Simulation summary

| Compound | Symmetry | System | Theory | Remark | Result | measured |
|---|---|---|---|---|---|---|
| Ni4Zr2HfGe4 | Immm | - | DFT-PBEsol | without LO-TO splitting | top optical phonon 294 cm⁻¹ | - |
| Pb2SnSeTe2 | Immm | - | DFT-r2SCAN | doubtful: it includes the strain energy of another functional's geometry | energy of formation -0.45 eV per atom | - |
| C3H9ClSi | P21/m | - | HSE06+D3 | - | lattice constant a 6.266 Å; lattice constant b 7.634 Å; lattice constant c 6.551 Å; density 1.152 g/cm³; mean distance to the nearest neighbour 1.218 Å; β of the conventional cell 91.57 ° | a = 6.292, b = 7.735, c = 6.745 Å (single crystal, 157 K, single-crystal X-ray diffraction, on the paper's own axes) |
| GaCdPTe | R3m | - | PET-OMAD-S (machine-learned potential) | - | volume 26.3 Å³ per atom | - |
| Zn2Mg2S3Se | P3m1 | - | DFT-PBEsol | - | lowest optical phonon at the zone centre (negative if imaginary) 36.63 cm⁻¹; mean electronic relative permittivity 5.310; long-wavelength refractive index (mean over directions) 2.304 | - |
| Sn2MgAs2 | Cmc2_1 | +1% uniaxial strain along [100] | DFT-PBEsol | - | volume 23.9 Å³ per atom | - |
| Pb5Se6 | C2/m | on the lattice of Sn5Se6 | OFR2 | - | density of states within about 0.4 eV of the Fermi level 0.523 states/eV per atom | - |
| half-Heusler NiErSb | F-43m | - | DFT-HSE06 | - | largest spin moment on one atom 3.017 μB | - |